First-principles data

With r2SCAN+rVV10, we obtain for CuSi2P3 [#144] a computed lowest direct bandgap of 0.63 eV.

With G₀W₀@r2SCAN, with spin-orbit coupling where it matters, at 300 K, we obtain for SrPb2SeS2 [#71] (start: r²SCAN, carriers: holes) a DOS mass of holes mdh from G0W0 quasiparticle bands of 0.75 mₑ.

With r²SCAN, we obtain for scandium oxysulfide [#194] an atomic volume of 14 Å³ per atom. As measured, it has a volume of 13.43 Å³/atom (diffraction).

Calculations on a (001) slab of BaPd2Al2 [#129] with r²SCAN yield a surface energy per unit area of 0.8 J/m2.

With r²SCAN, we obtain for yttrium hexaboride [#221] a volumetric mass density of 3.73 g/cm3, a ΔE vs. competing phases of 13 meV/atom, an energy of cohesion of 6.36 eV atom⁻¹ and an electronic density of states at the Fermi level N(EF) of 0.11 per eV per atom. When YB6 (Pm-3m) is measured, the density is 3.7 g/cm³.

With r2SCAN+D4, we obtain for Si2CS2 [I-4m2] a formation enthalpy of -0.5 eV atom⁻¹.

With HSE, we obtain for NaBiTeSe [R-3m] a computed electronic band gap of 1.7 eV.

Calculations on Cs2AuH2I [#123] with r2SCAN+rVV10 yield an atomic volume of 31 Å³ per atom.

With r²SCAN, we obtain for SrLa2O2(O2)2 [#12] a formation enthalpy of -2.7 eV atom⁻¹.

With r2SCAN+U, we obtain for sodium cobalt oxide [#33] a bulk modulus of 49 GPa.

With Boltzmann equation in r2SCAN+rVV10, we obtain for PbBiTe4 [#166] (temperature: 300) an average κL at room temperature (BTE, r2SCAN) of 1.06 W m⁻¹ K⁻¹, a mean relative phonon linewidth at room temperature (BTE, r2SCAN) of 3.69 % and a coherence fraction κC/(κP + κC) at room temperature from r2SCAN BTE calculations of 17.00 %.

Calculations on TlNi3ScHf3Te8 [#156] (temperature: 300) with HSE yield a lattice thermal conductivity along the c axis at room temperature (BTE, HSE06) of 0.10 W m⁻¹ K⁻¹.